At the r²SCAN level, InGa₂P₃ [I-4m2, #119] (remark: without LO-TO splitting) shows a highest optical phonon frequency at Γ of 365 cm^-1. At the GGA-PBEsol level, CaYIrRh₃ [R3m, #160] (+2.4% [0001]/[1-100] shear strain) (remark: without LO-TO splitting) shows a highest optical phonon frequency at Γ of 265 cm^-1. At the r²SCAN level, magnesium indium telluride [P-42m, #111] (remark: without LO-TO splitting) shows a highest optical phonon frequency at Γ of 258 cm^-1. At the PET-OMAD-S (machine-learned potential) level, ramsdellite-type titanium(IV) oxide (P = 5 GPa) (remark: without LO-TO splitting) shows a highest optical phonon frequency at Γ of 884 cm^-1. When TiO2 (rutile, P42/mnm) at ambient pressure is measured, the highest zone-centre phonon is 826 cm⁻¹ (Raman). At the GGA-PBEsol level, rutile-type iridium(IV) oxide (+1.12% [100]/[001] shear strain) (remark: without LO-TO splitting) shows a highest optical phonon frequency at Γ of 750 cm^-1. In experiments on unstrained IrO2 (rutile, P42/mnm), the highest zone-centre phonon is 752 cm⁻¹ (A1g, highest of Raman-active modes only, Raman scattering). According to PET-OMAD-S (machine-learned potential), Cd₂Hg₄STe₅ [P3m1, #156] (remark: without LO-TO splitting) has a highest optical phonon frequency at Γ of 261 cm^-1. According to MACE-MPA-0 (machine-learned potential), MgPt₂Ni [Cmmm, #65] (+2.25% [010]/[100] shear strain) (remark: without LO-TO splitting) has a highest optical phonon frequency at Γ of 310 cm^-1. According to GGA-PBEsol, rubidium(I) oxide [P4₂/mnm, #136] (remark: without LO-TO splitting) has a highest optical phonon frequency at Γ of 255 cm^-1. According to r²SCAN, HgHfF₆ [Fm-3m, #225] (remark: without LO-TO splitting) has a highest optical phonon frequency at Γ of 663 cm^-1. According to rVV10, In₃Ga₃SeS₂Te₃ [P1, #1] (remark: without LO-TO splitting) has a highest optical phonon frequency at Γ of 272 cm^-1. According to MACE-MPA-0 (machine-learned potential), Ni₅InTe [P4/mmm, #123] (remark: without LO-TO splitting) has a highest optical phonon frequency at Γ of 222 cm^-1. At the r²SCAN level, ordered ZnSe₀.₂₅Te₀.₇₅ [R-3m, #166] (remark: without LO-TO splitting) shows a highest optical phonon frequency at Γ of 154 cm^-1. According to GGA-PBEsol, RbYS₂ [R-3m, #166] (P = 1 GPa) (remark: without LO-TO splitting) has a highest optical phonon frequency at Γ of 274 cm^-1. According to HSE, IrRhHgGa [F-43m, #216] (remark: without LO-TO splitting) has a highest optical phonon frequency at Γ of 181 cm^-1. According to SevenNet-l3i5 (machine-learned potential), V₂W₂CN [I-4m2, #119] (remark: without LO-TO splitting) has a highest optical phonon frequency at Γ of 824 cm^-1. At the GGA-PBEsol level, Cd5STe4 [I-4] (+1.12% shear strain between [001] and [110]) (remark: without LO-TO splitting) shows a highest optical phonon frequency at Γ of 256 cm^-1. According to r²SCAN, SrTiNiAs₂ [I-4m2, #119] (remark: without LO-TO splitting) has a highest optical phonon frequency at Γ of 316 cm^-1. According to GGA-PBEsol, MnAgZnIn [P4mm, #99] ([110] axis strained uniaxially by -0.75%) (remark: doubtful: it relaxed to a cell whose proportions differ from the given one's by over 8%; without LO-TO splitting) has a highest optical phonon frequency at Γ of 218 cm^-1. According to LDA, H₂SeCl [P1, #1] (P = 8 GPa) (remark: without LO-TO splitting) has a highest optical phonon frequency at Γ of 2179 cm^-1. According to HSE, D022 Pd₃In (P = 2.5 GPa) (remark: without LO-TO splitting) has a highest optical phonon frequency at Γ of 207 cm^-1. At the GGA-PBEsol level, Al2GeO [I-42d] (remark: without LO-TO splitting) shows a highest optical phonon frequency at Γ of 462 cm^-1. According to GGA-PBEsol, LaAu₂ZnGa [I-4m2, #119] (remark: without LO-TO splitting) has a highest optical phonon frequency at Γ of 182 cm^-1. According to GGA-PBEsol, HfZrBi₂S₂ [Imm2, #44] (remark: without LO-TO splitting) has a highest optical phonon frequency at Γ of 295 cm^-1. According to N12, BaCa₂S₃ [Immm, #71] (remark: without LO-TO splitting) has a highest optical phonon frequency at Γ of 251 cm^-1. According to MACE-MPA-0 (machine-learned potential), Co₂GaGe [Fm-3m, #225] (under biaxial strain of +3% in the (001) plane) (remark: without LO-TO splitting) has a highest optical phonon frequency at Γ of 210 cm^-1. At the r²SCAN level, alpha-bismuth sesquioxide [P2₁/c, #14] (remark: without LO-TO splitting) shows a highest optical phonon frequency at Γ of 543 cm^-1. According to r²SCAN, Sc2MnOs2Sn [P-3m1] (remark: without LO-TO splitting) has a highest optical phonon frequency at Γ of 274 cm^-1. According to GGA-PBEsol, Ca₃PbF₈ [Pm-3m, #221] (under biaxial strain of -0.8% in the (001) plane) (remark: without LO-TO splitting) has a highest optical phonon frequency at Γ of 395 cm^-1. At the GGA-PBEsol level, Cs₂AsF₅ [I4mm, #107] (remark: without LO-TO splitting) shows a highest optical phonon frequency at Γ of 592 cm^-1. According to GGA-PBEsol, Rb₂K₂SeS [Pmn2₁, #31] (remark: without LO-TO splitting) has a highest optical phonon frequency at Γ of 185 cm^-1. At the HSE level, Cd3HgZn2Te6 [Cm] (+2% biaxial strain in the (100) plane) (remark: without LO-TO splitting) shows a highest optical phonon frequency at Γ of 170 cm^-1. According to PET-MAD-S 1.6 (machine-learned potential), ordered Ba₀.₅Sr₀.₅Te [R3m, #160] (remark: without LO-TO splitting) has a highest optical phonon frequency at Γ of 145 cm^-1.